Ni3Sn (Pm-3m), on the lattice of Ni3Fe / BLYP / total magnetic moment per atom 0.00 μ_B/atom
cubic Ba2DyBiO6 (No. 225), external pressure of 6 GPa / r²SCAN / total magnetic moment per atom 0.50 μ_B/atom
hexagonal Sc3Hf3MnTeSe (No. 174), AFM stacking of FM (10-10) layers / HSE / total magnetic moment per atom 0.00 μ_B/atom
orthorhombic Cr3Fe (No. 63), (001)-plane biaxial strain: -0.8% / GGA-PBEsol / total magnetic moment per atom 0.42 μ_B/atom
hexagonal CuCo7 (No. 187) / GGA-PBEsol / total magnetic moment per atom 1.39 μ_B/atom
orthorhombic RuIrCo6 (No. 25) / BEEF-vdW / total magnetic moment per atom 1.10 μ_B/atom
orthorhombic Rh5Ni (No. 65), with the lattice vectors of Rh5Pt / LDA / total magnetic moment per atom 0.00 μ_B/atom
Co4PtNi (P-6m2) / GGA-PBEsol / total magnetic moment per atom 1.30 μ_B/atom
hexagonal Fe3Sn (No. 194), (10-10)-plane biaxial strain: +1% / LDA / total magnetic moment per atom 1.57 μ_B/atom; vs observed: unstrained Fe3Sn (P63/mmc): saturation moment per atom = 1.7 μB (single crystal, 2 K, SQUID magnetometry)
tetragonal MnFe2MgN (No. 123), (001)-plane biaxial strain: -1% / WC / total magnetic moment per atom 0.72 μ_B/atom
trigonal VNb2S3Se3 (No. 156), with the lattice vectors of TaNb2S3Se3 / r2SCAN+SOC / total magnetic moment per atom 0.12 μ_B/atom
MgVF5 (C2/c), on the lattice of MgInF5 / LDA / total magnetic moment per atom 0.29 μ_B/atom
Co2NiAl (Fm-3m), +0.8% uniaxial strain along [111] / SCAN / total magnetic moment per atom 0.75 μ_B/atom
hexagonal MnTe (No. 194) / revTPSS / total magnetic moment per atom 0.00 μ_B/atom
LaMnO3 (Pm-3m) / rev-vdW-DF2 / total magnetic moment per atom 0.69 μ_B/atom
Co3Ga (Cmcm), spins ferromagnetic / HISS / total magnetic moment per atom 1.11 μ_B/atom
rhombohedral NiAg2Mn2O6 (No. 146) / GGA-PBEsol / total magnetic moment per atom 0.18 μ_B/atom
hexagonal VCu3 (No. 194) / HSE / total magnetic moment per atom 0.00 μ_B/atom
tetragonal V4Fe5Ge (No. 123) / LDA / total magnetic moment per atom 0.33 μ_B/atom
Ni2VPO7 (Cm), spins parallel / HSE / total magnetic moment per atom 0.36 μ_B/atom
orthorhombic CrSCl (No. 59) / r2SCAN+rVV10 / total magnetic moment per atom 1.00 μ_B/atom
La2CoO4 (Cmce), spins ferromagnetic / TM / total magnetic moment per atom 0.18 μ_B/atom
cubic Na2CoF6 (No. 225) / r²SCAN / total magnetic moment per atom 0.56 μ_B/atom
L12 VPd3, up-up-down-down spin configuration / N12 / total magnetic moment per atom 0.00 μ_B/atom
tetragonal Pt4Ni3Sn (No. 139), FM spin arrangement / r²SCAN / total magnetic moment per atom 0.40 μ_B/atom
tetragonal FeRhAl2 (No. 123) / PBEsol+SOC / total magnetic moment per atom 0.10 μ_B/atom
monoclinic Co2Pt2Cu3 (No. 12) / r²SCAN / total magnetic moment per atom 0.63 μ_B/atom
beta-O (R-3m) / rVV10 / total magnetic moment per atom 1.00 μ_B/atom
monoclinic MgBeMn2Te4 (No. 8), +4.5% strain applied along the [010] axis / r2SCAN50 / total magnetic moment per atom 0.00 μ_B/atom
CaFeSi2O6 hedenbergite, AFM stacking of FM (001) layers / LAK / total magnetic moment per atom 0.00 μ_B/atom
cubic Mn7Si (No. 225) / GGA-PBEsol (remark: doubtful) / total magnetic moment per atom 0.78 μ_B/atom
CrCo2PdN (P4/mmm), +0.8% uniaxial strain along [001] / GGA-PBEsol / total magnetic moment per atom 0.86 μ_B/atom